First-principles data

Q: What does PBEsol give for Ru5Rh in C2/m?
A: The volume is 13.3 Å3/atom.

Q: What does PET-OMat-S (machine-learned potential) give for Co4MoNb3Si4 in Pm?
A: The polycrystalline shear modulus in the Voigt-Reuss-Hill approximation is 118.6 GPa, the Hill-averaged Young's modulus is 300.8 GPa, the highest zone-center phonon frequency of the computed cell is 439.6 cm-1, the enthalpy of mixing ΔH_mix from the Pnma end members NbCoSi and MoCoSi is -4.204 meV/atom, the Poisson's ratio from the Hill-averaged bulk and shear moduli is 0.268 and the vL (polycrystal) is 7.043 km s⁻¹.

Q: What does HISS give for Ag2Pd9Nb in P4/mmm?
A: The DOS near EF (about ±0.4 eV) is 0.434 states/eV per atom.

Q: What does optB88-vdW give for Pt-site Y in cooperite (platinum monosulfide) (1 in every 16 substituted)?
A: The calculated largest gap near EF is 0.423 eV and the calculated HOMO-LUMO energy gap ΔEHL is 0.000 eV.
In the lab, undoped PtS (P42/mmc) shows an optical gap of 0.8 eV (300 K, direct).

Q: What does PBEsol give for Ga5PAs4 in I-4m2?
A: The hole eff. mass (directional harmonic avg.) is 0.098 m_e, the polycrystalline shear modulus in the Voigt-Reuss-Hill approximation is 45.04 GPa, the Hill-averaged Young's modulus is 111.9 GPa, the C11 is 140.3 GPa and the C12 is 25.09 GPa.

Q: What does r2SCAN+rVV10 give for Al-site Fe in Al2In2P3As in Cmm2 (1 in every 8 substituted)?
A: The total spin moment per cell is 5 Bohr magnetons and the maximum site-projected spin moment is 3.587 Bohr magnetons.

Task: estimate the PBEsol result for a thin (100)-oriented layer of Mn2YGeSi (≈8 Å thick, Mn → Cr substitution at the outermost Mn sites).
Answer: vacuum work function 4.25 eV

Task: estimate the PBEsol result for Sn3FeCa in I4mm.
Answer: DOS near EF (about ±0.4 eV) 0.673 states/eV per atom, spin polarisation in the vicinity of the Fermi level -30.31 % and maximum site-projected spin moment 1.190 Bohr magnetons

Q: What does HSE06 give for Pd-site Au in FeSi-type AlPd (1 in every 16 substituted) (remark: doubtful)?
A: The energy of substitution is 0.91 eV.

Task: estimate the SevenNet-0 (machine-learned potential) result for the neutral Mg vacancy (14-fold site) in Ga2Ag7Mg3 in I4/mmm (24-atom supercell, referenced to the pure elements) (remark: doubtful: it relaxed to a cell whose proportions differ from the given one's by over 8%).
Answer: E_f 0.91 eV

Q: What does r2SCAN give for Sr4O3F2 in C2/m?
A: The volume is 19.0 Å3/atom.

Q: What does MACE-MPA-0+D3(BJ) (machine-learned potential) give for a (010)-oriented LuHOSe surface in P2_1/m (7.8 Å thick film)?
A: The γ_surf is 0.91 J/m2.

Task: estimate the r2SCAN+D3(BJ) result for TaZr2S5Te in Cm.
Answer: density ρ 5.170 g/cm3, average nearest-neighbour interatomic distance 2.540 Å, lattice constant a 18.76 Å, b 3.588 Å, c 6.215 Å and β (conventional cell) 90.21 degrees

Task: estimate the r2SCAN result for InSn2SbTe5 in P2_1.
Answer: electron effective mass m* 0.35 m_e

Task: estimate the LDA result for the (11-20) surface of Cs2LiIrBr6 in P-3m1 (11.2 Å film) (remark: doubtful: it includes the strain energy of another functional's geometry).
Answer: γ_surf 0.19 J/m2

Task: estimate the r2SCAN result for a (010)-oriented Cu2Y2O5 surface in C2/m (7.8 Å thick film).
Answer: γ_surf 1.25 J/m2

Q: What does HSEsol give for Zr-site Sn (next to 3 C) in AlZr3CN in P-3m1 (1 in every 18 substituted)?
A: The DOS near EF (about ±0.4 eV) is 0.308 states/eV per atom.

Q: What does HISS give for the (10-10) surface of NiIn6Bi2 in P-62m (6.9 Å film)?
A: The calculated energy gap is 0.00 eV.

Task: estimate the r2SCAN result for a (11-20)-oriented Pt2CoRh surface in R-3m (9.4 Å thick film) (remark: doubtful).
Answer: γ_surf 2.16 J/m2

Task: estimate the HSE06 result for a neutral I vacancy (site 3 of 3) in Rb4KI5 in Immm (30-atom cell).
Answer: average outward relaxation of the first-neighbor shell around the defect -0.027 Å and greatest distance moved by any host atom 0.038 Å

Task: estimate the HSE06 result for TiNb2Ge in Cmcm.
Answer: calculated energy gap 0.00 eV

Q: What does TM give for Mo2As3 in P21/m (remark: doubtful: it includes the strain energy of another functional's geometry)?
A: The heat of formation is -0.27 eV atom⁻¹.

Task: estimate the GAM result for Hf substituting for Cu in chalcopyrite CuInS2 in I-42d (1 in 8) (remark: doubtful: it includes the strain energy of another functional's geometry).
Answer: energy of substitution 1.60 eV

Q: What does r2SCAN give for a (100)-oriented CuHfSiAs surface in P4/nmm (5.4 Å thick film)?
A: The DOS near EF (about ±0.2 eV) is 0.685 states/eV per atom.

Q: What does r2SCAN+D3(BJ) give for Sb-site In (5-fold site) in stibnite antimony(III) sulfide (1 in every 16 substituted)?
A: The energy of substitution is -0.58 eV.

Task: estimate the r2SCAN result for S-site Sb (5-fold site) in CsPS3 in Immm (1 in every 18 substituted).
Answer: total spin moment per cell 1 Bohr magnetons and maximum site-projected spin moment 0.294 Bohr magnetons

Q: What does PBEsol give for CsC2N5 in C2/c?
A: The wavenumber of the lowest-lying optical phonon at the Brillouin zone centre (negative if imaginary) is 29.32 cm-1.

Task: estimate the BEEF-vdW result for RbUO3 in Pm-3m.
Answer: maximum site-projected spin moment 1.068 Bohr magnetons
In the lab, RbUO3 (Pm-3m) shows an ordered moment of 0.2 μB (for U, low-temperature neutron powder diffraction).

Task: estimate the r2SCAN result for Sc8CN3 in R-3m.
Answer: DOS near EF (about ±0.4 eV) 0.595 states/eV per atom

Task: estimate the r2SCAN result for a (11-20)-oriented potassium lanthanum sulfide surface in R-3m (4.2 Å thick film).
Answer: calculated energy gap 3.43 eV
Measurements on KLaS2 (R-3m) find a band gap of 3.82 eV (doped, band edge in photoluminescence excitation).

Q: What does revTPSS give for KCsAs2F8 in C2 (remark: doubtful: it includes the strain energy of another functional's geometry)?
A: The enthalpy of mixing ΔH_mix from the C2 end members CsAsF4 and KAsF4 is 0.958 meV/atom.

Q: What does r2SCAN give for Al-site Zn in full-Heusler AlFeCo2 (1 in every 8 substituted)?
A: The DOS near EF (about ±0.4 eV) is 0.466 states/eV per atom, the spin polarisation in the vicinity of the Fermi level is -21.21 %, the total spin moment per cell is 40.47 Bohr magnetons and the maximum site-projected spin moment is 2.941 Bohr magnetons.